{"compound": "PdPt5B4", "space_group": "C2", "method": "PBEsol", "volume [Å³ per atom]": 12.1}
{"compound": "Ni₅PtCoFe₅", "space_group": "Cm", "method": "EAM (force field)", "volume [Å³ per atom]": 11.3}
{"compound": "CuRbFCl₂", "space_group": "I4/mcm", "method": "PBEsol", "volume [Å³ per atom]": 20.8}
{"compound": "VZr₃HfN₅", "space_group": "I4mm", "method": "PBEsol", "remark": "not the ground state", "volume [Å³ per atom]": 11.2}
{"compound": "K2CaBr4", "space_group": "C2/m", "method": "HSE06", "volume [Å³ per atom]": 34.9}
{"compound": "Nb₃Se₄", "space_group": "P6₃/m", "experiment": "volume = 21.48 Å³/atom (diffraction)", "method": "PBEsol", "volume [Å³ per atom]": 21.1}
{"compound": "ordered InAs₀.₈Sb₀.₂", "space_group": "Imm2", "method": "r2SCAN", "volume [Å³ per atom]": 29.8}
{"compound": "ZnRu₂La₆", "space_group": "C2/m", "method": "r2SCAN", "volume [Å³ per atom]": 28.1}
{"compound": "SnAu₂SrSeS₃", "space_group": "P1", "method": "r2SCAN", "volume [Å³ per atom]": 26.8}
{"compound": "Hf2NbIr9", "space_group": "P-3m1", "method": "r2SCAN", "volume [Å³ per atom]": 15.1}
{"compound": "Zn₂Pt₂RhIrSc₂", "space_group": "P-4m2", "method": "PET-OMat-S (machine-learned potential)", "volume [Å³ per atom]": 15.6}
{"compound": "In₄HgSb₄Se", "space_group": "Cm", "method": "optPBE-vdW", "volume [Å³ per atom]": 36.0}
{"compound": "SrSbH", "space_group": "P1", "method": "PET-OMat-S (machine-learned potential)", "volume [Å³ per atom]": 25.9}
{"compound": "Ir₂Ti₂SiGe", "space_group": "P-6m2", "method": "PBEsol", "volume [Å³ per atom]": 14.4}
{"compound": "Ni₅Pt₄", "space_group": "I4/mmm", "method": "SevenNet-0 (machine-learned potential)", "volume [Å³ per atom]": 13.0}
{"compound": "ZnCd₅O₆", "space_group": "C2/m", "method": "PBEsol", "volume [Å³ per atom]": 12.4}